Calculated properties

As measured, Sb (Pm-3m) has a volume of 31.55 Å³/atom (diffraction). When simple cubic elemental antimony is calculated with AM05, the atomic volume is 29 Å3/atom.
When gallium(III) antimonide (-2.4% uniaxial strain parallel to [001]) is calculated with LDA, the atomic volume is 28 Å3/atom.
We ran PET-OMat-S (machine-learned potential) on rhombohedral HgCdSTe (space group R3m) and found that its atomic volume is 31 Å3/atom.
When CuS (P63/mmc) is measured, the volume is 17.01 Å³/atom (diffraction). We ran PBE on tetragonal copper(II) sulphide (space group P4₂/mmc) and found that its atomic volume is 18 Å3/atom.
We ran PBEsol on GeSiO4 (space group P21/c) (+2% uniaxial strain along [001]) and found that its atomic volume is 9 Å3/atom.
Experiment gives SrAu5 (P6/mmm) a volume of 21.10 Å³/atom (diffraction). We ran PET-OMat-S (machine-learned potential) on SrAu5 (space group P6/mmm) and found that its atomic volume is 22 Å3/atom.
In experiments on HfSiS (P4/nmm), the volume is 16.52 Å³/atom (diffraction). When tetragonal HfSiS (space group P4/nmm) is calculated with PET-OMat-S (machine-learned potential), the atomic volume is 17 Å3/atom.
When orthorhombic YScInN₃ (space group Imm2) is calculated with SevenNet-0 (machine-learned potential), the atomic volume is 13 Å3/atom.
When ZnIn4SiN6 (space group Cm) is calculated with optB88-vdW, the atomic volume is 14 Å3/atom.
We ran PET-OMat-S+D3(BJ) (machine-learned potential) on orthorhombic ZnGeCSe (space group I2₁2₁2₁) (external pressure of 5 GPa) and found that its atomic volume is 16 Å3/atom.
We ran PBE on cubic PbGe (space group F4̄3m) and found that its atomic volume is 34 Å3/atom.
We ran PBE on rhombohedral GdGaAl₂O₆ (space group R3) and found that its atomic volume is 10 Å3/atom.
When trigonal TaNbVN₃ (space group P3m1) is calculated with LDA, the atomic volume is 10 Å3/atom.
When Y2TaNbO8 (space group P2) (at 8 GPa) is calculated with MACE-MPA-0+D3(BJ) (machine-learned potential), the atomic volume is 12 Å3/atom.
When trigonal silicon dicarbide (space group P3̄m1) is calculated with PBEsol, the atomic volume is 9 Å3/atom.
We ran PBEsol on hexagonal Cu₄AlSi (space group P6̄m2) and found that its atomic volume is 12 Å3/atom.
When orthorhombic lead zirconate titanate 50/50 (space group Pmm2) is calculated with PBE, the atomic volume is 14 Å3/atom.
We ran PBE on tetragonal VNbO₄ (space group I4₁md) and found that its atomic volume is 11 Å3/atom.
When tetragonal SnWO₅ (space group I4mm) is calculated with PBE, the atomic volume is 19 Å3/atom.
When In2SbF (space group P-6m2) (at 2 GPa) is calculated with LDA, the atomic volume is 22 Å3/atom.
We ran r2SCAN on rhombohedral PdIr (space group R3̄m) (-1.2% isotropic strain within the (0001) plane) and found that its atomic volume is 14 Å3/atom.
As measured, Au (Fm-3m) has a volume of 16.88 Å³/atom (293 K, diffraction). We ran r2SCAN on gold and found that its atomic volume is 18 Å3/atom.
When tetragonal RhCd₂ (space group P4/mmm) (+1.6% isotropic strain within the (001) plane) is calculated with MACE-MPA-0 (machine-learned potential), the atomic volume is 22 Å3/atom.
We ran PBEsol on cubic Zn₄TeSe₃ (space group P4̄3m) and found that its atomic volume is 24 Å3/atom.
When monoclinic Si₃Ge₃N₈ (space group Pm) (-1.5% isotropic strain within the (001) plane) is calculated with MACE-MPA-0 (machine-learned potential), the atomic volume is 11 Å3/atom.
We ran MACE-MPA-0 (machine-learned potential) on monoclinic W₂TiMoO₈ (space group Cm) (remark: doubtful: it relaxed to a cell whose proportions differ from the given one's by over 8%) and found that its atomic volume is 14 Å3/atom.
In experiments on In2O3 (R-3c), the volume is 12.61 Å³/atom (diffraction). When In2O3 (space group Pnma) is calculated with MACE-MPA-0 (machine-learned potential), the atomic volume is 13 Å3/atom.
When tetragonal Fe₃Co₂Pt (space group P4/mmm) (-0.75% isotropic strain within the (001) plane) is calculated with PBEsol, the atomic volume is 12 Å3/atom.
We ran PBE on TiTa (space group Cmmm) (-1.2% uniaxial strain along [100]) and found that its atomic volume is 18 Å3/atom.
Measurements on AgNbO3 (Pbcm) find a volume of 12.15 Å³/atom (292 K, diffraction). When rhombohedral silver metaniobate (space group R3c) is calculated with SevenNet-l3i5 (machine-learned potential), the atomic volume is 13 Å3/atom.
We ran PET-OMat-S (machine-learned potential) on monoclinic ZrTi₂GeO₈ (space group P2) (+3% uniaxial strain parallel to [010]) and found that its atomic volume is 12 Å3/atom.
When hexagonal Hf₆FeTeS (space group P6̄) is calculated with PET-OMat-S (machine-learned potential), the atomic volume is 19 Å3/atom.